First-principles data

rutile germania in P42/mnm by HSEsol -> elastic constant C33 627 GPa, elastic constant C44 166 GPa, elastic constant C66 276 GPa [experiment: C33 599.4 GPa (single crystal, ultrasonics), C44 161.5 GPa (rutile structure, 298 K), C66 258.4 GPa (single crystal, ultrasonics)]
GdRh2 in Fd-3m by DFT (PBE) -> lattice constant a 7.573 Å [experiment: a = 7.525 Å (MgCu2 type)]
wolframite-type manganese molybdate in P2/c by PBE+D3 (remark: D3 may have made this false) -> electronic permittivity 14.0
diamond cubic silicon by r2SCAN+D3 -> static permittivity 11.7 [experiment: static permittivity 11.9 (diamond structure, 298 K)]
B2 AlPd in Pm-3m by r2SCANh -> volume 14.1 Å³ per atom
α-calcium fluoride by r2SCAN+rVV10 (remark: without LO-TO splitting) -> top optical phonon 334 cm⁻¹ [experiment: highest zone-centre phonon 323 cm⁻¹ (fluorite, single crystal, 300 K, Raman spectroscopy)]
rock-salt EuS in Fm-3m by DFT (PBEsol) -> isotropic shear modulus 44.4 GPa, isotropic Young's modulus 107 GPa, isotropic Poisson's ratio 0.205, elastic constant C11 164 GPa, elastic constant C12 8.9 GPa, elastic constant C13 8.9 GPa [experiment: C11 130 GPa (ultrasonic velocity), C12 11 GPa (ultrasonic velocity)]
C15 Ir2Y by B3LYP -> volume 18.4 Å³ per atom [experiment: volume 17.58 Å³/atom (diffraction)]